Calculated properties

crystal & space group & lab value & method & remark & computed band gap [eV] \\
\hline
Sr6ZnNb2O12 & C2/m, #12 & - & r2SCAN & - & 2.54 \\
Mg2Ni2Ta2O9 & P-3c1, #165 & - & r2SCAN+U & - & 3.99 \\
TeSeO & P21/m, #11 & - & r2SCAN+rVV10 & - & 1.51 \\
ZnTaO3F & P-1, #2 & - & r2SCAN & - & 4.74 \\
CuAlGeSe4 & I-4, #82 & CuAlGeSe4 (tetragonal): band gap 2.34 eV & r2SCAN & - & 1.34 \\
La4As3 & I-43d, #220 & band gap 0 eV (anti-Th3P4 type, a metal, no gap) & r2SCAN+rVV10 & - & 0.00 \\
Y2BiO2 & I4/mmm, #139 & band gap 0 eV (a metal, no gap) & r2SCAN & - & 0.00 \\
KEuSiS4 & P21 & band gap 1.72 eV & r2SCAN & - & 0.06 \\
La2InSbO7 & Imma, #74 & - & r2SCAN & - & 2.94 \\
TlHgCl3 & Pnma, #62 & band gap 2.74 eV (single crystal, 292 K, optical absorption edge) & r2SCAN+rVV10 & - & 2.76 \\
Ba3MgGeN4 & Pnna & - & r2SCAN & - & 1.83 \\
Li2Mn(SO4)2 & P21/c, #14 & - & r2SCAN+U & - & 5.25 \\
PrRu2P2 & I4/mmm, #139 & - & r2SCAN & 4f levels left out & 0.00 \\
TlTmTe2 & R-3m, #166 & - & r2SCAN+rVV10 & 4f levels left out & 0.76 \\
CsMo3S3 & P63/m, #176 & - & r2SCAN & - & 0.00 \\
BaTeF6 & Fdd2, #43 & - & r2SCAN & - & 6.03 \\